Crystal & Symmetry & Case & Method & Remark & Result & expt. \\
\hline
hexagonal BiNa$_3$ & P6$_3$/mmc & - & DFT-r2SCAN & - & V/N 30.6 Å3/atom & - \\
MnSe & Fm$\bar{3}$m & (001)-oriented surface, film 12.8 angstroms in thickness & DFT (LDA) & - & magnetic moment per atom 1.99 μ_B/atom & - \\
rutile GeO2 & P42/mnm & - & DFT-HSE06 & - & calculated direct gap E$_g$,dir 3.429 eV & band gap = 4.6 eV (rutile, single crystal, spectroscopic ellipsometry) \\
BiSbSeS$_2$ & - & nanosheet & HSE06@PBE & - & calculated energy band gap 1.12 eV & - \\
cubic TiCaO$_3$ & Pm$\bar{3}$m & - & rigid-ion Morse (force field) & - & polycrystalline longitudinal sound velocity 8.959 km/s; S-wave velocity of the polycrystalline material 5.149 km/s; Debye temperature (elastic) 756.7 K & TiCaO3 (Pnma): Debye temperature = 750 K; TiCaO3 (orthorhombic, Pnma): longitudinal speed of sound = 8.84 km/s (polycrystal); TiCaO3 (perovskite, Pnma): transverse speed of sound = 5.07 km/s (isotropic aggregate value) \\
Ta$_2$ZrSi$_6$ & C222 & (001)-oriented surface, film 13.4 angstroms in thickness & DFT-PBE & - & mean density of states in a window of roughly ±0.2 eV centred on E$_F$ 0.431 states/eV per atom & - \\
AlRu & R$\bar{3}$m & neutral vacancy on the Al sublattice, biaxially strained by +1% in the (111) plane, supercell of 32 atoms, ruthenium-rich & DFT-PBEsol & - & defect formation energy 3.42 eV & - \\
BN & P-6m2 & sheet, 4 layers & HSE06@PBE & doubtful & IP 6.68 eV & - \\
PtMnSe$_2$S$_2$ & - & nanosheet & DFT-PBE & - & conduction band minimum below the vacuum level 5.21 eV & - \\
Sn$_2$MoS$_6$ & C2/m & nanosheet, number of layers: 2 & rev-vdW-DF2 & - & mean NN distance 2.467 Å; thickness d from the bottommost to the topmost atom 9.119 Å; mean layer spacing 5.706 Å & - \\
AlInO$_3$ & R3c & - & PBE+D3 & doubtful & directionally averaged hole effective mass (harmonic mean) 2.714 mₑ & - \\
4H-SiC & - & (10$\bar{1}$0)-oriented surface, H-passivated thin film, t = 8.0 Å & GLLB-SC & - & calculated energy band gap 4.41 eV & bulk SiC (4H, P63mc): band gap = 3.3 eV \\